When Bi12GeO20 (I23) is calculated with PBE, the lattice constant a is 10.333 Å. Experimentally, it has a = 10.146 Å (single crystal).
We ran PBE on inverse spinel cobalt gallate (Imma) and found that its formation energy is -1.5 eV/atom.
We ran r²SCAN+U on chromium(II) chloride (Pnnm) and found that its volume is 23 Å³/atom. In experiments on it, the volume is 22.88 Å³/atom (diffraction).
When antifluorite lithium telluride (Fm-3m) is calculated with r²SCAN0, the lattice constant a is 6.494 Å. Measurements on it find a = 6.5 Å (fluorite, X-ray diffraction).
We ran revPBE on MoNa3O4Cl (P4/nmm) and found that its computed least direct gap is 4.35 eV.
When BiSbTeSe2 (R3m) is calculated with LDA (remark: of the electrons alone, at long wavelengths), the refractive index is 6.08 and the birefringence is 0.936.
When TiAu2 (I4/mmm) is calculated with r²SCAN+rVV10, the cohesive energy is 4.67 eV per atom.
We ran r²SCAN+D4 on tellurium tetrachloride (C2/c) and found that its computed band gap is 3.3 eV.
When alpha-Ti (P63/mmc) is calculated with revPBE, the bulk modulus is 107 GPa. In experiments on it, the bulk modulus is 110 GPa (hcp).
When ammonium chloride (P-43m) is calculated with vdW-DF-cx, the formation energy is -0.6 eV/atom. In the lab, NH4Cl (II, Pm-3m) shows a formation enthalpy of -75.18 kcal/mol (298 K).
We ran PBE on hafnium nickel tin half-Heusler and found that its lattice constant a is 6.117 Å. In experiments on it, a = 6.083 Å (diffraction).
When strontium magnesium fluoride (P21) is calculated with revTPSS, the volume is 13 Å³/atom. Measurements on it find a volume of 13.31 Å³/atom (298 K, diffraction).
We ran LDA on InF3 (R-3c) and found that its volume is 14 Å³/atom. In experiments on InF3 (R-3c), the volume is 15.19 Å³/atom (diffraction).
We ran PBE0 on double perovskite cesium sodium iron chloride (Fm-3m) and found that its formation energy is -1.8 eV/atom.
We ran r²SCAN+D4 on HgBaS2 (Pmc21) and found that its computed least direct gap is 1.52 eV.
We ran DD-RSH-CAM with spin-orbit coupling on Nb4Ba5O15 (P-3m1) (single point on the r2SCAN geometry) and found that its computed least direct gap is 5.16 eV. Experiment gives Nb4Ba5O15 (P-3m1) a smallest direct gap of 3.9 eV (powder, diffuse reflectance).
We ran PBEsol on spinel mercury chromium selenide and found that its volume is 22 Å³/atom.
When L10 HgPt is calculated with r²SCAN+D4, the longitudinal speed of sound is 3.44 km/s, the transverse speed of sound is 1.44 km/s and the Debye temperature is 186 K. As measured, HgPt (tetragonal, P4/mmm) has a Debye temperature of 206 K (199Hg Mössbauer recoil-free fraction).
When cubic perovskite potassium manganese fluoride (Pm-3m) is calculated with r²SCAN (remark: in its own antiferromagnetic order), the net magnetic moment is 0.0 μB/atom.
When pyrite-type nickel disulfide is calculated with LDA, the volume is 14 Å³/atom. As measured, it has a volume of 15.24 Å³/atom (135 K, diffraction).
When σ-AlTa2 is calculated with vdW-DF2, the lattice constant a is 10.076 Å and the lattice constant c is 5.302 Å. Experimentally, it has a = 9.828, c = 5.232 Å (Nb2Al type).
We ran B3LYP on marcasite-type ruthenium diantimonide and found that its Debye temperature is 365 K. In experiments on RuSb2 (Pnnm), the Debye temperature is 359 K (single crystal, calorimetric, specific heat).
When spinel V2FeO4 is calculated with revPBE, the net magnetic moment is 0.0 μB/atom. Experimentally, it has a saturation moment per atom of 0.151 μB (spinel).
We ran r²SCAN on rhombohedral perovskite cesium germanium bromide and found that its lattice constant a is 7.940 Å and its lattice constant c is 10.085 Å. As measured, it has a = 7.905, c = 9.976 Å (powder X-ray diffraction).